Compound  Symmetry  System  Theory  Remark  Result  observed
LiNaRb2Te2  P-4m2, #115  Br-for-Te substitution, 1 of 8 replaced  HSE  -  theoretical largest gap near E_F 2.503 eV; theoretical energy of the lowest unoccupied state relative to the highest occupied state 0.000 eV  -
CsHS  I4/m, #87  -  LMBJ  -  theoretical largest gap near E_F 4.634 eV; theoretical energy of the lowest unoccupied state relative to the highest occupied state 4.634 eV  -
orthorhombic GaAgS2  -  Se-for-S substitution (site 2 of 2), 1 of 16 replaced  DD-RSH-CAM  -  theoretical largest gap near E_F 2.821 eV; theoretical energy of the lowest unoccupied state relative to the highest occupied state 2.821 eV  GaAgS2 (Pna21): band gap 2.7 eV (nanostructure, 295 K, optical absorption)
Sn3TiS8  P3m1, #156  P-for-S substitution (site 6 of 8), 1 of 24 replaced  HSE06+D3(BJ)  doubtful: the k-mesh, or the interpolation on it, may be too coarse  theoretical largest gap near E_F 1.149 eV; total spin magnetic moment of the cell 0.000 μB; largest local magnetic moment (spin contribution) 0.000 μB  -